A phosphorus-on-sulfur substitution (site 1 of 3) in W₂S₃Se [P3m1] (16.7% P) was studied in HSE03 (remark: doubtful), where its net spin magnetic moment per cell equals 0.047 μB and its largest atomic spin magnetic moment equals 0.028 μB.
Within HSE06 hybrid DFT, a neutral magnesium-on-aluminum antisite defect in Al₂MgSiO₆ [P3̄m1] (40-atom cell) (remark: doubtful) is found to have a net spin magnetic moment per cell of 0.000 μB and a largest atomic spin magnetic moment of 0.000 μB.
the fcc ytterbium (001) surface [Fm3̄m] (16.1 Å film) was studied in GGA-PBEsol (remark: doubtful: it includes the strain energy of another functional's geometry), where its E_surf equals 0.64 J/m².
In the lab, undoped CdS (wurtzite, zincblende) shows a band gap of 2.42 eV (300 K, direct). A neutral sulfur-site vacancy in cadmium sulfide (CdS) [R3m] (under -0.75% of biaxial strain in the (111) plane, 32-atom cell) was studied in PBE0@PBE, where its calculated maximum gap around the Fermi energy equals 3.525 eV and its calculated gap between the highest occupied and lowest unoccupied levels equals 3.525 eV.
A sulfur-on-arsenic substitution (6-fold site) in a sheet of arsenic telluride (As₂Te₃) (1 in 12) was studied in GGA-PBEsol, where its unit-cell edge length a equals 4.010 Å, its unit cell dimension b equals 9.977 Å, its out-of-plane distance between the outermost atoms equals 5.915 Å, its average distance from the dopant site to its 6 nearest neighbors equals 2.799 Å and its relative change in area per atom equals 0.470 %.
A (001) slab of titanium disilicide (TiSi₂) (about 11 Å thick, with V for the outermost Ti) was studied in GGA-PBEsol, where its density of states within about 0.2 eV of the Fermi energy equals 0.600 states/eV per atom.
the In₅P₄As (100) surface [I4̄m2] (4.2 Å film) was studied in GGA-PBE, where its calculated band gap equals 1.68 eV.
PtSSe [P3m1] was studied in rev-vdW-DF2, where its unit-cell edge length a equals 3.681 Å and its lattice constant c equals 19.79 Å.
AlGa₃In₂N₆ [Cm] was studied in SevenNet-l3i5 (machine-learned potential), where its bulk elastic modulus equals 157 GPa.
The (11-20) surface of YScAlN3 [P3m1] (8.0 Å film) was studied in GGA-PBE, where its calculated min. direct gap equals 0.948 eV.
Within GGA-PBE, a neutral nitrogen interstitial defect in rocksalt niobium carbide (32-atom cell) is found to have a max. displacement of host atoms of 0.223 Å.
A neutral H interstitial in WMoS2Te2 [P-6m2] (24-atom cell) was studied in DFT-LDA (remark: doubtful), where its net spin magnetic moment per cell equals 0.002 μB and its largest atomic spin magnetic moment equals 0.000 μB.
The (110) facet of lead chloride (PbCl₂) [Fm3̄m] (4.9 Å film) was studied in GGA-PBEsol, where its electron affinity equals 3.26 eV.
Within GGA-PBE, the NiKS₂ (001) surface [C2/c] (5.1 Å film) is found to have an average nearest-neighbor distance ⟨d_NN⟩ of 2.357 Å, a film thickness (nucleus to nucleus) of 3.434 Å and a min. internuclear distance of 2.051 Å.
An iron-on-manganese substitution in ZnMnS₂ [P3m1] (1 in 9) was studied in GGA-PBEsol (remark: not the ground state), where its unit-cell edge length a equals 3.833 Å, its lattice constant c equals 6.307 Å, its average distance from the dopant site to its 4 nearest neighbors equals 2.312 Å and its per-atom volume change ΔV/V_0 equals -0.967 %.
Experiment gives GaNb3 (Pm-3n) a volume of 17.21 Å³/atom (diffraction). Within GGA-PBE, A15 GaNb₃ [Pm3̄n] is found to have a cell volume per atom of 17.4 A^3/atom.